Computed values

crystal, space group, case, functional, remark, result, experiment
PdTiO3, R-3, -, r2SCAN+U, -, heat of formation -2.03 eV per atom, -
BeSe, P63/mmc, -, r²SCAN, -, crystallographic density Dx 4.92 g/cc; energy relative to competing phases 565 meV/atom; cohesive energy 3.54 eV per atom, "BeSe (F-43m): cohesive energy = 725 kJ/mol (heats of formation); BeSe (sphalerite, F-43m): density = 4.315 g/cm³"
V3O4F, Cc, -, r2SCAN+U, -, computed lowest direct bandgap 1.19 eV, -
Bi4Pd3Rh2, P6_3/mmc, -, r2SCAN+rVV10, -, V/N 20.6 Å3/atom, -
Mn3VTiZr, P6_3mc, -, GGA-PBEsol, -, heat of formation -0.20 eV per atom, -
AuScGe, Pnma, -, r2SCAN+D4, -, V/N 18.0 Å3/atom, AuScGe (P63mc): volume = 18.34 Å³/atom (diffraction)
Tl6Se2S, C2/m, -, HSE06+D3, -, V/N 28.9 Å3/atom, -
Au3Pd5Ni4, P4/mmm, -, r²SCAN, -, V/N 14.2 Å3/atom, -
Ru2La, P6_3/mmc, -, r²SCAN, -, V/N 18.8 Å3/atom, Ru2La (Fd-3m): volume = 19.05 Å³/atom (diffraction)
TaYSrBaO6, Pc, -, a fit to the RPA's screening (on r2SCAN's bands), -, screening parameter 1.40 Å⁻¹, -
CoLu, I4_1/amd, -, r²SCAN, -, net spin moment 0.00 μB/atom, -
bismuth selenide, R-3c, -, r2SCAN+rVV10, with spin-orbit coupling, energy relative to competing phases 84 meV/atom, -
Fe3Mo4Si5, Amm2, ISPIN = 1, r²SCAN, -, incompressibility 268 GPa, -
Mo2ZrN4, Pbcm, -, r²SCAN, -, computed lowest direct bandgap 0.62 eV, -
MnGeO4, Pmn2_1, -, r²SCAN, -, net spin moment 0.00 μB/atom, -
V3Ti2P5, Pmma, -, r2SCAN+rVV10, -, net spin moment 0.00 μB/atom, -
GeBPO5, C2/c, -, r2SCAN+rVV10, -, V/N 12.9 Å3/atom, -
lead diselenide, Pa-3, -, r2SCAN+rVV10, -, net spin moment 0.00 μB/atom, -
InZn2AgSe4, I-42m, -, r2SCAN+rVV10, -, rigidity modulus 19 GPa; Young's modulus 53 GPa, -
arsenic pentafluoride, R32, (11-23) face, r2SCAN+rVV10, -, surface energy 0.10 J/m2, -
NiSi2S5, Cmcm, -, r2SCAN+rVV10, -, heat of formation -0.64 eV per atom, -
PbTlNi3S2, R-3m, -, r²SCAN, -, incompressibility 68 GPa, -
NiSi2Sb, P4/nmm, -, r2SCAN+rVV10, -, crystallographic density Dx 5.95 g/cc; energy relative to competing phases 325 meV/atom; cohesive energy 4.28 eV per atom; N(EF) 0.39 per eV per atom, -
ordered V3In0.5Ga0.5, Pm-3, (1 1 0) face, r²SCAN, -, surface energy 2.21 J/m2, -